DFT results

Task: estimate the r²SCAN result for rhombohedral LiNaGeTeO6 (R3).
Answer: heat of formation -1.77 eV per atom

Task: estimate the PET-OMat-S+D3(BJ) (machine-learned potential) result for thiourea (CH4N2S) phase VI (Pnma) (at 1.5 GPa).
Answer: atomic volume 9.4 A^3/atom

Task: estimate the LDA result for tetragonal Pd2PtMn (P4/mmm) (remark: without LO-TO splitting).
Answer: highest-frequency Γ mode without LO–TO splitting 237 cm^-1

Q: What does HSE06+D3 give for tetragonal YOBr (P4/nmm) (on the lattice of SbOBr)?
A: The effective mass of electrons is 0.61 m₀.

Task: estimate the sX-LDA result for CsInBiH (P3m1).
Answer: strong-absorption onset (α = 10 μm⁻¹) 1.647 eV, power reflection coefficient at 589 nm 32.06 %, real refractive index (589 nm) 3.435, imaginary part of the refractive index at 589 nm 0.745, real refractive index (193 nm) 0.741 and imaginary part of the refractive index at 193 nm 1.623

Task: estimate the r2SCAN+D3(BJ) result for monoclinic Ga3InTe2Se2 (Cm) (-3% uniaxial strain along [010]).
Answer: computed band-gap energy 0.66 eV

Task: estimate the r2SCAN+D3(BJ) result for monoclinic C20H8S2 (P21/c) (at 3 GPa).
Answer: atomic volume 9.2 A^3/atom
As measured, C20H8S2 (P21/c) at ambient pressure has a volume of 10.75 Å³/atom (173 K, diffraction).

Task: estimate the MGGAC result for Heusler Co2MnGa (Fm-3m).
Answer: total magnetic moment per atom 1.11 μ_B/atom
In experiments on it, the saturation moment per atom is 1.012 μB (L21 full Heusler (Cu2MnAl type), magnetometry).

Task: estimate the PET-MAD-S 1.6 (machine-learned potential) result for monoclinic Ta3Si5Ge (C2).
Answer: heat of formation -0.41 eV per atom

Task: estimate the EAM (force field) result for Cu2Al3 (P-3m1).
Answer: atomic volume 16.0 A^3/atom

Q: What does TPSS give for trigonal MoWTa2N4 (P3m1) (at 4 GPa)?
A: The computed band-gap energy is 0.00 eV.

Task: estimate the LDA result for Ag3InP2O8 (C2/m) (+3% biaxial strain in the (001) plane, other dimensions held).
Answer: effective mass of electrons 0.43 m₀